DFT results

CrNiP (space group P-62m) / HSE06 / magnetic moment per atom: 1.03 μB per atom [experimental value: CrNiP (Pnma): net moment 0.272 μB/atom (with 9.7% by weight of a second CrNiP phase, at 4.2 K, from an Arrott plot of magnetisation, on a polycrystal)]
vanadium titanium selenide VTi2Se6 (space group R-3, no. 148), on the lattice of SnTi2Se6 / rVV10 / magnetic moment per atom: 0.15 μB per atom
NiCu (space group Amm2), on the lattice of RhCu / HSE06 / magnetic moment per atom: 0.50 μB per atom
copper aluminum gallium oxide CuAlGaO4 (space group Imma, no. 74) / r²SCAN / magnetic moment per atom: 0.14 μB per atom
calcium scandium ruthenium oxide Ca2ScRuO6 (space group Fm-3m, no. 225) / r²SCAN (remark: not the ground state) / magnetic moment per atom: 0.30 μB per atom
manganese arsenide Mn5As (space group Cmmm, no. 65) / r²SCAN (remark: doubtful: it relaxed to a cell whose proportions differ from the given one's by over 8%) / magnetic moment per atom: 3.21 μB per atom
2H-VSe2 (space group P63/mmc) / LDA / magnetic moment per atom: 0.16 μB per atom
Ti-Nb-Cu compound Ti4NbCu3 (space group P4/mmm, no. 123) / GGA-PBEsol (remark: doubtful) / magnetic moment per atom: 0.24 μB per atom